Within DFT-r2SCAN, As2 Ir2 K1 [I4/mmm, #139] is found to have a density of 8.79 g/cm³, a cohesive energy of 4.71 eV/atom and a states at Fermi level of 0.25 per eV per atom.
Within RPBE, the (1 0 1) B5 Ir3 Ta2 surface [Imm2, #44] is found to have an adsorption energy of C by RPBE of 2.01 eV, an adsorption energy of O by RPBE of -0.77 eV and an adsorption energy of C less that of O by RPBE of 2.77 eV.
the (2 1 0) CsCl-type thorium monotelluride surface was studied in r2SCAN+rVV10, where its work function equals 3.4 eV.
O7 Pt2 Tl2 [Fd-3m, #227] was studied in DFT-HSE06, where its theoretical band gap equals 2.0 eV.
Within r2SCAN+U, copper dichromate (CuCr2O7) [C2, #5] (remark: the magnetic order is undecided) is found to have a largest atomic moment of 0.66 μB, a magnetisation of 0.09 T and a lead of parallel spins over the best other order of 0.0 meV per magnetic atom.
KNaMoO4 [Cmcm] was studied in DFT-r2SCAN, where its theoretical least direct gap equals 5.00 eV.
SrCeTa2O8 [C2] was studied in DFT-HSE06, where its theoretical least direct gap equals 3.16 eV.
the (2 1 0) Heusler YPd2Bi surface was studied in DFT-r2SCAN, where its surface energy equals 1.0 J/m².
The (112) surface of TbZrNi2Sb2 [P-4m2] was studied in RPBE, where its adsorption energy of C by RPBE equals 2.41 eV.
Within DFT-r2SCAN, the (111) surface of MoCoP [Pnma] is found to have a work function of 4.4 eV.
Within DFT-HSE06, Br1 Ga1 Se3 Zn2 [P1, #1] is found to have a theoretical least direct gap of 2.75 eV.
lithium orthotantalate (Li3TaO4) [C2/m, #12] was studied in r2SCAN+rVV10, where its density equals 6.09 g/cm³, its energy above competing phases equals -33 meV/atom and its cohesive energy equals 5.82 eV/atom.
Al1 La1 Ni1 [C2/m, #12] was studied in DFT-r2SCAN, where its formation energy equals -0.5 eV per atom.
CuScO2 doped to 10^20 cm⁻³ with magnesium, grown at 775 °C in 10^−2 bar of hydrogen with anion and copper shares of 0.6 and 0.5 respectively, and subsequently annealed at 775 °C was studied in HSE06 defect energies in mass-action equilibrium (remark: hydrogen from H2 or its compound with the anion, whichever gives it the lower chemical potential), where its log10 of the compensating charge per cm³ equals 16.55.
Within QSGW, Br1 O2 Pb1 Sb1 [I4mm, #107] is found to have a theoretical band gap of 3.3 eV. As measured, Br1 O2 Pb1 Sb1 (alloy, I4/mmm) has a band gap of 2.67 eV (UV/Vis diffuse reflectance).
MoN2 [I-42d] was studied in r2SCAN+rVV10, where its theoretical least direct gap equals 0.65 eV.